Calculated properties

With r2SCAN+U, we obtain for NiNb2O6 [C2/c] (remark: the magnetic order is undecided) a maximum local magnetic moment of 1.71 μ_B, a J_s of 0.18 T and an energy of the lowest non-ferromagnetic order relative to the ferromagnetic state of 0.0 meV per magnetic atom. With r²SCAN, we obtain for Fe5Co4Ge [C2/m] a maximum local magnetic moment of 3.04 μ_B, a J_s of 2.08 T, a spin polarization ratio at the Fermi energy (absolute value) of 4 % and an energy of the lowest non-ferromagnetic order relative to the ferromagnetic state of 142 meV per magnetic atom. Calculations on Li4Al3Cr3Sb2O16 [Cm] with r2SCAN+U yield a maximum local magnetic moment of 2.42 μ_B, a J_s of 0.00 T and an energy of the lowest non-ferromagnetic order relative to the ferromagnetic state of -18 meV per magnetic atom. With r2SCAN+U, we obtain for Li4Cr5Ti3O16 [P2] (remark: the magnetic order is undecided) a maximum local magnetic moment of 2.39 μ_B, a J_s of 0.00 T and an energy of the lowest non-ferromagnetic order relative to the ferromagnetic state of -14 meV per magnetic atom. Calculations on Y3BeGe2 [Pnma] with r2SCAN+rVV10 (remark: the magnetic order is undecided) yield a maximum local magnetic moment of 0.12 μ_B, a J_s of 0.09 T and a spin polarization ratio at the Fermi energy (absolute value) of 78 %. Calculations on pyrochlore Y2V2O7 with r2SCAN+U yield a maximum local magnetic moment of 0.85 μ_B, a J_s of 0.19 T and an energy of the lowest non-ferromagnetic order relative to the ferromagnetic state of 6 meV per magnetic atom. With r²SCAN, we obtain for orthorhombic MnCoSi [Pnma] a maximum local magnetic moment of 3.37 μ_B, a J_s of 1.28 T, a spin polarization ratio at the Fermi energy (absolute value) of 10 % and an energy of the lowest non-ferromagnetic order relative to the ferromagnetic state of 77 meV per magnetic atom. Experimentally, it has an ordered moment of 2.6 μB (for Mn, at 4.2 K, by neutron diffraction). Calculations on TaCoNi2 [Pmmn] with r²SCAN yield a maximum local magnetic moment of 1.39 μ_B, a J_s of 0.00 T, a spin polarization ratio at the Fermi energy (absolute value) of 0.00 % and an energy of the lowest non-ferromagnetic order relative to the ferromagnetic state of -84 meV per magnetic atom. Calculations on RhPd3 [I4/mmm] with r²SCAN yield a maximum local magnetic moment of 1.32 μ_B, a J_s of 0.51 T, a spin polarization ratio at the Fermi energy (absolute value) of 45 % and an energy of the lowest non-ferromagnetic order relative to the ferromagnetic state of 114 meV per magnetic atom. With r2SCAN+U, we obtain for TiV(PO4)2 [R3] (remark: the magnetic order is undecided) a maximum local magnetic moment of 2.31 μ_B, a J_s of 0.08 T and an energy of the lowest non-ferromagnetic order relative to the ferromagnetic state of -33 meV per magnetic atom. Calculations on RbPd4S2 [Cmmm] with r²SCAN (remark: the magnetic order is undecided) yield a maximum local magnetic moment of 0.05 μ_B, a J_s of 0.02 T, a spin polarization ratio at the Fermi energy (absolute value) of 8 % and an energy of the lowest non-ferromagnetic order relative to the ferromagnetic state of 0.0 meV per magnetic atom. Calculations on Ca6Al2O [C2/m] with r²SCAN (remark: the magnetic order is undecided) yield a maximum local magnetic moment of 0.03 μ_B, a J_s of 0.05 T and a spin polarization ratio at the Fermi energy (absolute value) of 2 %.